[Meep, on r2SCAN with the gap of HSE06] rhombohedral CaSrTe₂ (R3̄m): wire grid polarizer contrast ratio at 248 nm = 41.8 dB, optical transmission through the wire-grid polarizer (WGP) at 248 nm = 41 %
[r2SCAN+rVV10] trigonal AlSiCN (P3m1), temperature: 300, grain: 20: lattice contribution to the thermal conductivity at 300 K, maximized over direction (Boltzmann equation, r2SCAN functional) = 329.06 W m⁻¹ K⁻¹, κL (avg., isotopically pure, 300 K, r2SCAN-BTE) = 304.53 W m⁻¹ K⁻¹, 4-phonon to total scattering rate ratio for heat-carrying modes (phonon BTE, r2SCAN, 300 K) = 1.5 %, Λ50 at 300 K (phonon BTE, r2SCAN) = 418.8 nm, κL along a at 300 K (BTE, r2SCAN) = 329.06 W m⁻¹ K⁻¹, BTE-calculated b-direction phonon thermal conductivity κph at 300 K in r2SCAN = 329.06 W m⁻¹ K⁻¹
[r2SCAN+U] orthorhombic CuNd₂O₄ (Cmce) (remark: 4f moments left out): highest magnetic moment on any atom = 0.61 μ_B, saturation magnetization = 0.00 T, magnetic energy difference ΔE = E_other − EFM (lowest-energy other order) = -181 meV per magnetic atom [observed: CuNd2O4 (I4/mmm): ordered moment = 1.3 μB (for Nd, 0.4 K, neutron diffraction)]
[DFT-HSE06] rhombohedral Bi₂Sn₂Sr₇ (R3̄m): calculated direct band gap = 1.16 eV
[strained cells' levels (r2SCAN, without spin-orbit coupling)] half-Heusler PbPdZr, temperature: 900, bands: hse06, carriers: electrons, doping: 19: conduction-band deformation potential = 0.8 eV
[DFT-r2SCAN] orthorhombic RuTcY (Cmcm): signed distance to the hull of all other phases (positive above) = -26 meV atom⁻¹, E_coh per atom = 5.85 eV/atom, DOS at the Fermi level = 0.65 per eV per atom
[HSEsol] tetragonal BN (P4₂/mcm): calculated direct band gap = 3.77 eV, density = 1.92 g/cm3, signed distance to the hull of all other phases (positive above) = 910 meV atom⁻¹ [observed: BN (cubic (zincblende), F-43m): density = 3.5 g/cm³ (X-ray lattice constant); BN (hexagonal (layered), P63/mmc): smallest direct gap = 6.42 eV (film, 300 K, photocurrent excitation spectroscopy)]
[r2SCAN+rVV10] LiIn2GeSb (R3m): net magnetization = 0.00 Bohr magnetons per atom
[linear response in r2SCAN] Ti2NbAg4Au2In (P4/mmm): electron-phonon interaction constant λ = 0.81
[DFT-r2SCAN] PtSiS (P213): density = 8.65 g/cm3, signed distance to the hull of all other phases (positive above) = 37 meV atom⁻¹
[r2SCAN+rVV10] K2LiTaSe2S2 (Fmm2): shear modulus of elasticity = 14 GPa, E = 34 GPa
[r2SCAN with independent particles and r2SCANh's gap] orthorhombic Zr₂SrBaSeS₅ (Pmc2₁), gap: own, wavelength: 1550, thickness: 500: polarization-dependent absorption edge shift = 0.09 eV, optical absorption coefficient α at 1550 nm = 0.00 per μm, maximum theoretical power conversion efficiency (PCE) of a solar absorber layer 500 nm thick = 21.7 %, ion-clamped dielectric constant within the independent-particle approximation (IPA) = 7.76
[a model fitted to full electron-phonon transport (PBEsol, on bands fitted to HSE06's)] rhombohedral Ge₃Ir₂S₃ (R3̄), carriers: holes: p-type PF_max (averaged over directions, model fitted to full electron-phonon matrix elements) = 16 μW/(cm K²)
[DFT-r2SCAN] tetragonal Ir₃Co₂Fe₃ (P4/mmm): energy lowering from the most stable collinear to a non-collinear spin structure = 0.0 meV per magnetic atom, energy gain of noncollinear order at fixed geometry = 0.0 meV per magnetic atom, stabilisation energy of non-coplanar magnetic order with respect to the lowest-energy planar or collinear order = 0.0 meV per magnetic atom, E(trial's own order) − E(lowest order found, collinear or not) = 0.0 meV per magnetic atom, net magnetisation per magnetic atom with non-collinear spins allowed = 2.64 μ_B, magnetisation with non-collinear order allowed = 1.52 T
[r2SCANh] rhombohedral Nb₃ScO₆ (R3̄): calculated direct band gap = 1.14 eV, calculated Eg^SOC = 1.13 eV, density = 5.12 g/cm3, signed distance to the hull of all other phases (positive above) = 75 meV atom⁻¹
[r2SCAN+U] monoclinic Ni₃NaO₆ (C2/m): shear modulus of elasticity = 45 GPa, E = 112 GPa
[DFT-r2SCAN] BiInO3 (R3c): net magnetization = 0.00 Bohr magnetons per atom
[Boltzmann equation in PET-MAD, on a structure that the potential relaxed and DFT didn't] trigonal Rh₂CuKO₄ (P3̄m1), temperature: 300: MLIP-BTE ⟨κ_lat⟩ at 300 K = 33.44 W m⁻¹ K⁻¹, phonon thermal conductivity in the direction of highest conductivity at 300 K from Boltzmann transport calculations with an ML potential = 43.08 W m⁻¹ K⁻¹, LTC in the most thermally resistive direction at 300 K from the phonon Boltzmann equation with MLIP force constants = 14.17 W m⁻¹ K⁻¹, MLIP-based Boltzmann-transport lattice thermal conductivity anisotropy (highest/lowest direction) at 300 K = 3.04, mean phonon thermal conductivity κph at 300 K for isotopically pure material (Boltzmann transport, machine-learned force field) = 34.89 W m⁻¹ K⁻¹, mode-averaged relative phonon linewidth ⟨Γ/ω⟩ (MLFF + BTE, 300 K) = 0.80 %
[DFT-r2SCAN] Mg2HgSe3 (P3m1): density = 4.92 g/cm3, signed distance to the hull of all other phases (positive above) = 16 meV atom⁻¹, E_coh per atom = 2.96 eV/atom
[r2SCAN+rVV10] rhombohedral CdGe₇Te₈ (R3m): net magnetization = 0.00 Bohr magnetons per atom
[DFT-HSE06] tetragonal In₄ZnHgIr₂ (P4₂/m): net magnetization = 0.00 Bohr magnetons per atom
[r2SCAN+U] Cu2TaNb3O11 (C2/c): volume per atom = 12.4 Å3/atom
[r2SCAN with independent particles and HSE06's gap, at 589 nm] tetragonal La₃Ge₆N₁₁ (P4bm), gap: HSE06, wavelength: 589, thickness: 500: index of refraction at λ = 589 nm (if hν is below the direct bandgap) = 2.34, birefringence Δn at 589 nm for a photon energy below the direct gap = 0.045
[DFT-r2SCAN] (3 3 1)-oriented cubic AlRu₂Ge surface (Fm3̄m): E_surf = 2.24 J m⁻²